DFT results

* PbGaO(BO3) (Pnma): r²SCAN density 6.79 g/cm³, energy above competing phases -26 meV/atom, cohesive energy 5.41 eV/atom
* WSb2O6 (Pc, no. 7): HSE calculated least direct gap 2.74 eV, calculated band gap with spin-orbit coupling 2.64 eV; vs measured: WSb2O6 (P-1): band gap = 2.42 eV (nanostructure, UV-vis absorption edge of a suspension), band gap = 2.38 eV (nanostructure, UV-vis absorption edge of a suspension)
* RbKGe2Cl6 (P21/c, no. 14): r2SCAN+rVV10 density 2.81 g/cm³, energy above competing phases 0 meV/atom, cohesive energy 3.33 eV/atom
* PrMgCu2 (P63/mmc, no. 194): r²SCAN density 6.06 g/cm³, energy above competing phases 27 meV/atom, states at Fermi level 0.87 per eV per atom